DFT results

Q: What does LDA give for a two-dimensional crystal of WS$_2$ (bilayer, 180° twist, S on top of W)?
A: The adhesion energy between the two layers is 0.204 J/m^2.

Q: What does PBE0 give for Zn2SeS in P3m1 (2 + 2 superlattice)?
A: The calculated band gap is 3.15 eV.

Q: What does SevenNet-0 (machine-learned potential) give for Li$_2$MgAg in P4/mmm (1/1 superlattice)?
A: The average volume per atom is 18.1 Å³ per atom.

Q: What does GGA-PBE give for a sheet of SrPbPI (two layers, turned 180°, Pb over P)?
A: The calculated band gap is 0.00 eV.

Task: estimate the rev-vdW-DF2 result for Ge$_4$SSe$_3$ in Pm.
Answer: calculated band gap 0.76 eV
When GeS0.25Se0.75 (alloy, Pnma) is measured, the band gap is 1.27 eV (nanostructure, diffuse reflectance).

Q: What does PET-MAD-S 1.6 (machine-learned potential) give for Cs$_2$SnGeBr$_6$ in P4/mmm (2/2 superlattice)?
A: The ΔH$_f$ is -1.41 eV per atom.

Task: estimate the GGA-PBE result for Nb$_2$CN in P$\bar{6}$m2 (2/2 superlattice).
Answer: calculated band gap 0.00 eV

Task: estimate the GGA-PBE result for TiNbCuRuAl$_4$ in Pmm2 (1/1 superlattice).
Answer: average volume per atom 15.2 Å³ per atom

Task: estimate the PBE+D3(BJ) result for a two-dimensional crystal of ZrCl (bilayer, 180° twist, Cl on top of Cl).
Answer: work function φ 3.84 eV

Q: What does optB88-vdW give for AlInGa2As4 in P-4m2 (2 + 2 superlattice)?
A: The electron effective mass is 0.03 mₑ.

Task: estimate the GGA-PBE result for HfZrCN in P-6m2 (4 + 4 superlattice).
Answer: ΔH$_f$ -1.22 eV per atom

Q: What does PBE+D3(BJ) give for CsRbSn$_2$Br$_6$ in P4/mmm (2/2 superlattice)?
A: The average volume per atom is 39.2 Å³ per atom.

Task: estimate the MACE-MPA-0 (machine-learned potential) result for Fe$_4$Sb$_2$TeSe in P$\bar{6}$m2 (1/1 superlattice).
Answer: B$_0$ 73 GPa

Task: estimate the PBEsol+D3 result for a two-dimensional crystal of BiSbSe$_3$ (bilayer, 180° twist, Se on top of Sb).
Answer: calculated direct gap E$_g$,dir 0.458 eV

Q: What does r²SCAN+rVV10 give for a sheet of SnBiSbTe4 (remark: doubtful)?
A: The valence band maximum below the vacuum level is 5.29 eV.

Task: estimate the r²SCAN result for Ru in Fm-3m.
Answer: average volume per atom 13.6 Å³ per atom
Experiment gives Ru (P63/mmc) a volume of 13.55 Å³/atom (diffraction).

Task: estimate the r²SCAN result for LaGe$_2$ in P6/mmm.
Answer: density of states within about 0.4 eV of the Fermi energy 0.583 states/eV per atom

Q: What does GGA-PBEsol give for CdHgS$_2$ in Pmn2$_1$?
A: The average volume per atom is 25.2 Å³ per atom.

Q: What does GGA-PBE give for Hf$_3$O in P6$_3$22?
A: The density of states within about 0.4 eV of the Fermi energy is 0.540 states/eV per atom.

Q: What does r²SCAN give for cubic perovskite SrTaO$_3$ in Pm$\bar{3}$m (remark: doubtful)?
A: The density of states within about 0.4 eV of the Fermi energy is 0.225 states/eV per atom.

Task: estimate the rev-vdW-DF2 result for a two-dimensional crystal of MoTe$_2$.
Answer: valence band maximum below the vacuum level 5.13 eV

Q: What does rev-vdW-DF2 give for Mo2SSeTe2 in P3m1?
A: The cell parameter a is 3.383 Å, the cell parameter along the c axis is 13.28 Å, the calculated density is 7.041 g cm⁻³, the average nearest-neighbour interatomic distance is 2.570 Å and the mean nearest-neighbour (NN) distance of molybdenum for a coordination number of 6 is 2.608 Å.

Task: estimate the PET-MAD-S 1.6 (machine-learned potential) result for Cd$_2$SSe in P3m1.
Answer: average volume per atom 27.0 Å³ per atom

Q: What does GGA-PBEsol give for MnCdSn2N2P2 in P3m1 (2 + 2 superlattice)?
A: The density of states within about 0.4 eV of the Fermi energy is 0.503 states/eV per atom, the spin polarisation of the electronic states near the Fermi level is -14.08 % and the largest single-site spin moment (m$_{max}$) is 2.469 μB.